With LDA, we obtain for WTiS₂Se₂ (P3m1) a DOS within ~0.2 eV of EF of 0.330 states/eV per atom. With PBE, we obtain for Mn₃AlC (Pm3̄m) (-1.6% uniaxial strain along [110]) a crystallographic density Dx of 6.213 g/cm3, an avg. NN distance rNN of 2.044 Å, a shortest center-to-vertex distance in the Al coordination polyhedron of 2.644 Å, a longest Al–X distance (X = first-shell neighbor) of 2.705 Å and an avg. transverse strain εT of 0.440 %. With r2SCAN, we obtain for Sn₂ZrHfO₆ (R3m) a cell volume per atom of 14.5 Å³ per atom. Calculations on GaAl₅N₆ (R3) with PBEsol yield an effective mass of electrons of 0.28 m0. With LAK, we obtain for HfGeSi₂O₈ (Pm) (-1.5% biaxial strain in the (010) plane) a calculated Eg^dir of 2.957 eV. With GW (G0W0 from PBE), we obtain for cubic perovskite BaZrO₃ a calculated Eg^dir of 4.818 eV. As measured, it has a smallest direct gap of 4.89 eV (cubic perovskite, UV-visible transmittance). Calculations on GeSi₃O₈ (C2/m) (-1% biaxial strain in the (100) plane) with PBEsol yield a calculated Eg^dir of 4.051 eV. With r²SCAN+D3(BJ), we obtain for CdSn₅O₆ (Pm) (at 2.5 GPa) a calculated VBM–CBM gap of 0.00 eV. With GFN1-xTB (tight binding), we obtain for β-Si3N4 (P63/m) (started as P63/m) a ΔE relative to P31c of -37.51 meV/atom. With PBEsol, we obtain for HfZr₃Si₄ (Pm) a mean distance between the zirconium site and the 7 closest atoms of 2.762 Å. With SevenNet-0 (machine-learned potential), we obtain for Fe₂CoPd₂Ni₃ (C2/m) (+1.6% biaxial strain in the (010) plane) a cell volume per atom of 12.5 Å³ per atom. With PBEsol, we obtain for CaLa₂SnO₆ (R3̄) (at 3 GPa) a frequency of the lowest Γ-point optical mode (negative values denote imaginary frequencies) of 92.50 cm-1, an average high-frequency dielectric constant of 4.511, a static refractive index n(0) averaged over directions of 2.124 and a birefringence n∥ − n⊥ relative to the optic axis of -0.088. With PBE+D3(BJ), we obtain for SnSeTe (P6₃mc) (on the lattice of MoSeTe) an avg. NN distance rNN of 2.820 Å and a mean distance between the tin site and the 6 closest atoms of 2.914 Å. Calculations on Sn₅S₃Se₇ (Cm) with PBE+D3(BJ) yield an effective mass of electrons of 0.30 m0. Calculations on YSi2TaO8 (I-4m2) (+2% uniaxial strain along [100], other dimensions held) with HSE06@PBE yield a calculated Eg^dir of 5.417 eV. With PBE+SOC, we obtain for a 2D sheet of ZnGeCl₆ (remark: doubtful: it includes the strain energy of another functional's geometry) a formation enthalpy of -0.96 eV per atom. Calculations on SiGe (P63mc) with PBE yield a frequency of the lowest Γ-point optical mode (negative values denote imaginary frequencies) of 46.77 cm-1. With revPBE, we obtain for a sheet of WMoS4 (+1.5% biaxial strain in its plane) an E_strain of 6.479 meV/atom and a mean in-plane stress (σxx + σyy)/2 (negative in compression) of 2.350 N/m. With MACE-MPA-0 (machine-learned potential), we obtain for K₂PbTiO₄ (I4̄m2) a formation enthalpy of -1.76 eV per atom. Calculations on Au₂CuAl (P6̄m2) (at 4 GPa) with PBE (remark: doubtful) yield a DOS within ~0.2 eV of EF of 0.225 states/eV per atom. With HSE06@PBE, we obtain for GaBAsP (R3m) (-0.75% uniaxial strain along [1-100]) a calculated Eg^dir of 2.009 eV. Calculations on SnBiSbS₄ (I4̄m2) (at 3 GPa) with PBE yield a ΔV/V of -5.083 %. With PBEsol, we obtain for Mg₆CoNi₂ (P2) (+1% biaxial strain in the (001) plane) a cell volume per atom of 16.8 Å³ per atom. Calculations on Ga₃AlN₄ (Pm) (-1% biaxial strain in the (001) plane) with PBE0@PBE yield a calculated VBM–CBM gap of 4.23 eV. Experiment gives Al0.25Ga0.75N (alloy, amorphous) an optical gap of 4.1 eV (film, from transmission cutoff near 300 nm, UV-visible transmission). With PBE, we obtain for Hf₃Zr₂C₄N (R3m) (remark: doubtful: it includes the strain energy of another functional's geometry) a formation enthalpy of -1.16 eV per atom. Calculations on HfZrTi2O8 (Pm) with PBE (remark: doubtful) yield a directional harmonic mean hole mass ⟨1/mh*⟩⁻¹ of 2.748 m0. With PBEsol, we obtain for GaSbP₂ (P4̄m2) (on the lattice of GaAlP2) (remark: without LO-TO splitting) an ω_max(Γ) of 416 cm-1. Calculations on chalcopyrite CuGaSe₂ (I4̄2d) (at 2 GPa) with SevenNet-l3i5 (machine-learned potential) yield a frequency of the lowest Γ-point optical mode (negative values denote imaginary frequencies) of 56.46 cm-1. With mBJ, we obtain for Cu₂InGaO₄ (C2/m) (at 7.5 GPa) (remark: doubtful) a directional harmonic mean hole mass ⟨1/mh*⟩⁻¹ of 3.266 m0. Calculations on Chevrel-phase LiMo₆Se₈ (-4.5% biaxial strain in the (0001) plane) with PET-MAD-S 1.6 (machine-learned potential) yield a cell volume per atom of 19.8 Å³ per atom. With vdW-DF-C09, we obtain for GaIn₂P₃ (Cmcm) a DOS within ~0.4 eV of EF of 0.413 states/eV per atom. With PBE, we obtain for baddeleyite TiO₂ a mean distance between the titanium site and the 7 closest atoms of 2.047 Å.